Formula, Space group, System, Theory, Remark, Result, measured
W3VS5Se3, P3m1, +3% biaxial strain in the (0001) plane, DFT-HSE06, -, largest spin moment on one atom 1.265 μB, -
KLiMoCl6, "F-43m, cubic", -, DFT-PBEsol, doubtful, largest spin moment on one atom 1.610 μB, -
Sr2HfMnO6, P4/mmm, +1.5% uniaxial strain along [100], DFT-PBE, not the ground state, largest spin moment on one atom 2.748 μB, -
CuMnO2, C2/m, +5.4% shear strain between [001] and [010], PBE+U, not the ground state, largest spin moment on one atom 3.820 μB, "unstrained CuMnO2 (C2/m): ordered moment = 3.03 μB (for Mn, 4 K, neutron powder diffraction)"
spinel iron thiochromite, "Fd-3m, cubic", at 5 GPa, DFT-PBE, -, largest spin moment on one atom 2.788 μB, "FeCr2S4 (Fd-3m): ordered moment = 3.69 μB (for Fe, at 4 K, by neutron diffraction, on a powder)"
Li4NiF7, F-43m, -, DFT-r2SCAN, -, largest spin moment on one atom 1.937 μB, -
Sr4NiMoO8, "Cmmm, orthorhombic", -, DFT-r2SCAN, -, largest spin moment on one atom 1.670 μB, -
CoAl2O4, Fd-3m, +2.4% biaxial strain in the (001) plane, DFT-PBEsol, -, "largest spin moment on one atom 2.327 μB; energy relative to the unstrained cell 8.691 meV/atom; mean in-plane stress, positive in tension 6.075 GPa", "unstrained CoAl2O4 (spinel, Fd-3m): ordered moment = 1.9 μB (for Co, collinear, along [001])"
TiYSc2O6, "R32, rhombohedral", -, SCAN, -, largest spin moment on one atom 0.832 μB, -
SrNiGa3, "Cmcm, orthorhombic", -, DFT-PBE, -, largest spin moment on one atom 0.000 μB, -
Hf3VO8, P-4m2, -, DFT-r2SCAN, -, largest spin moment on one atom 1.115 μB, -
CaCoV2O7, "P2_1, monoclinic", -, DFT-r2SCAN, -, largest spin moment on one atom 2.850 μB, -